{"compound": "MoTiS4", "space_group": "P-6m2", "method": "PBE+D3(BJ)", "density [g/cm^3]": 4.246, "nearest-neighbor distance averaged over all atoms [angstrom]": 2.410, "a-axis lattice constant [angstrom]": 3.219, "cell length c [angstrom]": 11.86, "average distance from the Ti site to its 6 nearest neighbors [angstrom]": 2.406}
{"compound": "Sn6Fe6Tm", "space_group": "P6/mmm", "method": "PBE", "E_f [eV atom⁻¹]": -0.10}
{"compound": "alpha-Co", "space_group": "P6_3/mmc", "system": "pressure: 10 GPa", "experiment": "Co (α, hcp, P63/mmc) at ambient pressure: a = 2.51, c = 4.1 Å; Co (ε, hexagonal, P63/mmc) at ambient pressure: density 8.85 g/cm³", "method": "PBEsol", "a-axis lattice constant [angstrom]": 2.427, "cell length c [angstrom]": 3.919, "density [g/cm^3]": 9.793, "nearest-neighbor distance averaged over all atoms [angstrom]": 2.409, "min. Co–1NN distance [angstrom]": 2.409, "d_max from Co to its first coordination shell [angstrom]": 2.427}
{"compound": "In2Sc2YN5", "space_group": "Cmmm", "method": "SevenNet-l3i5 (machine-learned potential)", "VRH shear modulus G [GPa]": 94.24, "Young's modulus (Voigt–Reuss–Hill average) [GPa]": 237.8, "highest zone-center phonon frequency of the computed cell [cm-1]": 568.4, "ΔE relative to the I4mm configuration [meV/atom]": 3.879, "Voigt-Reuss-Hill Poisson ratio ν_VRH": 0.262, "polycrystalline P-wave velocity [km/s]": 6.875}
{"compound": "Al3Ni2Y", "space_group": "P6/mmm", "system": "-4.5% (11-20) biaxial strain, out-of-plane dimension fixed", "method": "PBEsol", "elastic strain energy [meV/atom]": 66.69, "avg. in-plane stress (+ = tension) [GPa]": -16.87}
{"compound": "FeMn3La4Si4", "space_group": "Pmm2", "system": "ε_biax = +3% in the (001) plane", "method": "PBEsol", "mean atomic volume [Å3/atom]": 19.9}
{"compound": "Ba2ZrTe4", "space_group": "I4/mmm", "system": "-1.6% biaxial strain in the (001) plane", "method": "PBEsol", "remark": "doubtful", "density of states within about 0.2 eV of the Fermi energy [states/eV per atom]": 0.095}
{"compound": "MnS", "space_group": "Cmc21", "experiment": "MnS (α, Fm-3m): ordered moment 5 μB (for Mn, low temperature, neutron diffraction)", "method": "r²SCAN", "maximum local spin moment [μB]": 4.172}
{"compound": "ordered ZnS0.5Se0.5", "space_group": "P3m1", "system": "pressure: 2 GPa", "method": "PBE", "remark": "without LO-TO splitting", "maximum zone-center phonon frequency (no LO-TO splitting) [cm-1]": 327}
{"compound": "CrLaGe3", "space_group": "P6_3/mmc", "system": "uniaxially strained by +1.5% along [11-20]", "experiment": "unstrained CrLaGe3 (hexagonal, P63/mmc): band gap 0 eV (metallic, no gap)", "method": "r²SCAN", "calculated E_gap [eV]": 0.00}
{"compound": "ReMoS4", "space_group": "P-6m2", "method": "LDA", "E_f [eV atom⁻¹]": -0.78}
{"compound": "NaLiH2", "space_group": "P4/mmm", "system": "+1% biaxial strain in the (001) plane", "method": "PBE", "mean atomic volume [Å3/atom]": 11.6}
{"compound": "cubic BaZrO3", "space_group": "Pm-3m", "system": "+1.6% biaxial strain in the (110) plane, other dimensions held", "experiment": "unstrained BaZrO3 (Pm-3m): electronic permittivity 4", "method": "PBE", "lowest zone-center optical phonon frequency (negative if imaginary) [cm-1]": 72.23, "average high-frequency dielectric constant": 4.888}
{"compound": "PbCu6Sb", "space_group": "P4/mmm", "method": "PBE", "density [g/cm^3]": 9.665, "nearest-neighbor distance averaged over all atoms [angstrom]": 2.752, "a-axis lattice constant [angstrom]": 3.926, "cell length c [angstrom]": 7.917, "average distance from the Cu site to its 12 nearest neighbors [angstrom]": 2.784}
{"compound": "RuCo", "space_group": "Cmmm", "method": "LDA", "density of states within about 0.2 eV of the Fermi energy [states/eV per atom]": 1.710, "average electron speed at the Fermi level [10⁵ m/s]": 2.999, "spin polarization near E_F [%]": -26.75, "maximum local spin moment [μB]": 1.309}
{"compound": "AgBr", "space_group": "Fm-3m", "system": "in the AgCl lattice", "experiment": "unstrained AgBr (Fm-3m): hole mass 1.71 m_e (single crystal, polaron mass; one of two values from band anisotropy, cyclotron resonance)", "method": "PBEsol", "hole effective mass (harmonic mean over directions) [m_e]": 0.408}
{"compound": "BiTeCl", "space_group": "P6_3mc", "system": "+2% (0001) biaxial strain, out-of-plane dimension fixed", "method": "PBE+D3(BJ)", "remark": "without LO-TO splitting", "maximum zone-center phonon frequency (no LO-TO splitting) [cm-1]": 184}
{"compound": "low quartz (SiO2)", "experiment": "volume 12.62 Å³/atom (diffraction)", "method": "PET-MAD-S 1.6 (machine-learned potential)", "mean atomic volume [Å3/atom]": 12.7}
{"compound": "SnCdO3", "space_group": "R32", "system": "ε_biax = +3% in the (11-20) plane", "method": "PBE", "remark": "doubtful", "elastic strain energy [meV/atom]": 12.29}
{"compound": "ordered NiSi0.25Ge0.75", "space_group": "Pm", "system": "uniaxially strained by +1% along [010]", "method": "PBEsol", "remark": "doubtful", "elastic strain energy [meV/atom]": 0.209}
{"compound": "ZnCu2O4", "space_group": "I4_1/amd", "system": "ε_biax = -1% in the (110) plane", "method": "PBE", "a-axis lattice constant [angstrom]": 5.496, "cell length c [angstrom]": 10.71, "density [g/cm^3]": 5.269, "nearest-neighbor distance averaged over all atoms [angstrom]": 1.880, "min. Cu–1NN distance [angstrom]": 1.863, "d_max from Cu to its first coordination shell [angstrom]": 1.865}
{"compound": "Ruddlesden-Popper MnSr2O4", "system": "+1.6% (001) biaxial strain, out-of-plane dimension fixed", "method": "PBE", "nearest-neighbor distance averaged over all atoms [angstrom]": 2.116, "min. O–1NN distance [angstrom]": 1.937, "d_max from O to its first coordination shell [angstrom]": 1.957}
{"compound": "SrFePO5", "space_group": "C2", "method": "PBE+U", "maximum local spin moment [μB]": 4.150}
{"compound": "Hg2AuBi", "space_group": "F-43m", "method": "WC", "density of states within about 0.2 eV of the Fermi energy [states/eV per atom]": 0.548, "average electron speed at the Fermi level [10⁵ m/s]": 7.667}
{"compound": "BAs", "space_group": "P63/mmc", "system": "-3% biaxial strain in the (0001) plane", "method": "rev-vdW-DF2", "elastic strain energy [meV/atom]": 49.27, "avg. in-plane stress (+ = tension) [GPa]": -15.55}
{"compound": "WNbAlC", "space_group": "P-3m1", "method": "PET-OMat-S (machine-learned potential)", "bulk modulus B [GPa]": 182}
{"compound": "NbTaTi2N4", "space_group": "P2/m", "system": "pressure: 12 GPa", "method": "PBE", "d_max from Nb to its first coordination shell [angstrom]": 2.186, "volumetric strain [%]": -3.667}
{"compound": "In2GaAlAs4", "space_group": "Pm", "system": "+1.5% biaxial strain in the (100) plane", "method": "SevenNet-l3i5 (machine-learned potential)", "mean atomic volume [Å3/atom]": 27.2}
{"compound": "CdSb4", "space_group": "P2_1/c", "method": "PET-MAD-S 1.6 (machine-learned potential)", "bulk modulus B [GPa]": 32}
{"compound": "AlBiO3", "space_group": "P6_3/mmc", "method": "PBE", "calculated E_g (direct) [eV]": 1.592}
{"compound": "Ti2NbHfO8", "space_group": "Cmm2", "method": "PBEsol", "a-axis lattice constant [angstrom]": 6.619, "length of lattice vector b [angstrom]": 6.690, "cell length c [angstrom]": 6.079, "density [g/cm^3]": 6.108, "nearest-neighbor distance averaged over all atoms [angstrom]": 1.978, "min. O–1NN distance [angstrom]": 1.935}
{"compound": "SnSi3Ge4", "space_group": "Amm2", "method": "GFN1-xTB (tight binding)", "calculated E_gap [eV]": 0.00}